LiEuTiO4 (Pbcm): calculated and measured properties

Volume: lab: 11.69 Å³/atom (diffraction) | calculated: r2SCAN 11.68 Å³/atom